Computed values

Compound  Symmetry  Case  expt.  Functional  Result
FeTaO4 (iron orthotantalate)  F222, No. 22  -  FeTaO4 (P42/mnm): ordered moment = 2.96 μB (for Fe, 77 K)  mBJ  maximum local spin moment 4.065 Bohr magnetons
LiCrS2  C2/m, No. 12  +1.6% biaxial strain in the (001) plane  unstrained LiCrS2 (P-3m1): ordered moment = 2.26 μB (powder, for Cr, neutron diffraction)  DFT-r2SCAN  maximum local spin moment 2.892 Bohr magnetons
Nb6V3Ni3C2  Imm2, No. 44  -  -  DFT-PBE  maximum local spin moment 0.000 Bohr magnetons
V2CoP2  Pnnm  -  -  DFT-PBE  maximum local spin moment 0.000 Bohr magnetons
LaNdO3  P3m1, No. 156  +0.5% biaxial strain in the (0001) plane  -  DFT-PBE  maximum local spin moment 2.800 Bohr magnetons; E_strain 0.481 meV per atom; mean biaxial stress (tension positive) 1.002 GPa
ScBi2FeO6  R3, No. 146  +1% biaxial strain in the (0001) plane  -  DFT-PBE  maximum local spin moment 3.926 Bohr magnetons; E_strain 1.989 meV per atom; mean biaxial stress (tension positive) 2.525 GPa
clinopyroxene CaCoSi2O6  -  +1% uniaxial strain along [010]  unstrained CaCoSi2O6 (C2/c): ordered moment = 3.3 μB (for Co, neutron powder diffraction)  PBEsol+U  maximum local spin moment 2.658 Bohr magnetons
CuVGe2O6  C2/c, No. 15  -  -  DFT-r2SCAN  maximum local spin moment 2.060 Bohr magnetons